Calculated properties

Compound  Symmetry  Case  Functional  Result  experiment
Cs2FeBr6  Fm-3m  -  r2SCAN+rVV10  calculated energy gap 0.00 eV  -
Sc4Ni3Al5  Pm  -  GGA-PBE  magnetic moment per atom 0.00 μB per atom  -
EuTiN2  Fd-3m  -  r²SCAN  magnetic moment per atom 1.68 μB per atom  -
GdLuAsS  R3m  -  r²SCAN  V/N 22.4 Å³ per atom  -
Cs2TiTe3  Cmcm  -  GGA-PBE  formation energy from the elements -0.96 eV per atom  -
Fe2CoIr  Fm-3m  -  r2SCAN+rVV10  V/N 12.6 Å³ per atom  -
RbCr4O8  I4/m  -  GGA-PBE  V/N 11.2 Å³ per atom  RbCr4O8 (C2/m): volume = 11.02 Å³/atom (diffraction)
YNi4Si  P6/mmm  -  r²SCAN  density ρ 7.21 g cm⁻³; signed distance to the hull of all other phases (positive above) 85 meV/atom; cohesive energy (E_coh) 5.07 eV per atom; N(EF) 0.58 per eV per atom  -
CsAu2P  P4/nmm  -  HSE  calculated minimum direct energy gap 0.81 eV  -
Ti3PdO  Pm-3m  -  GGA-PBE  density ρ 6.39 g cm⁻³; signed distance to the hull of all other phases (positive above) 14 meV/atom; cohesive energy (E_coh) 5.84 eV per atom; N(EF) 1.02 per eV per atom  -
LaMgAl  Imma  compare: mixture  DFT-LDA  volume in the local-density approximation 23.28 Å³ per atom; LDA formation energy -0.303 eV per atom  -
Th3NbAlSn4  Cmcm  -  r²SCAN  formation energy from the elements -0.48 eV per atom  -
CsSnBrCl2  P4/mmm  -  HSEsol  V/N 35.2 Å³ per atom  -
CsCu2I3  Cmcm  -  GGA-PBE  formation energy from the elements -0.63 eV per atom  -
TiCrAl6  P4/mmm  -  r²SCAN  G 93 GPa; elastic modulus (E) 217 GPa  -
thallium iodide  R3m  -  r2SCAN+rVV10  density ρ 6.13 g cm⁻³; signed distance to the hull of all other phases (positive above) 112 meV/atom; cohesive energy (E_coh) 2.52 eV per atom  TlI (Cmcm): cohesive energy = 2.1 eV per atom; TlI (phase not stated): density = 7.1 g/cm³ (one of two forms listed, form not named)